Computed values

When Bi2S3 (bismuth sulfide) (space group R-3c) is calculated with HSE, the atomic volume is 27.9 Å3/atom. Measurements on Bi2S3 (Pnma) find a volume of 25.11 Å³/atom (diffraction).
When Ge (germanium) (space group P4_32_12) is calculated with DFT-LDA, the atomic volume is 20.2 Å3/atom. Experimentally, it has a volume of 20.45 Å³/atom (diffraction).
We ran r²SCAN on Co6Al5Si (space group Cmmm) and found that its theoretical energy gap is 0.00 eV.
We ran GGA-PBEsol on IrSn (space group Cmcm) and found that its E_form is -0.23 eV atom⁻¹.